Simulation summary

According to r²SCAN, Ca3In(BO3)3 (R-3) has a shear modulus of 32 GPa and a Young's modulus of 83 GPa.
According to HSE, Rb2NaBiF6 (Fm-3m) has a calculated least direct gap of 6.50 eV.
At the GGA-PBEsol level, Hf₂ZrC₂ (R3̄m, no. 166) (compare: mixture) shows a volume in PBEsol of 14.82 Å³ per atom and a formation energy in PBEsol of -0.809 eV per atom.
Experiment gives AgBiP2S6 (P-1) a band gap of 1.7 eV (powder, 295 K, diffuse reflectance). According to HSE, AgBiP₂S₆ (P1̄, no. 2) has a calculated least direct gap of 2.14 eV and a calculated band gap with spin-orbit coupling of 1.56 eV.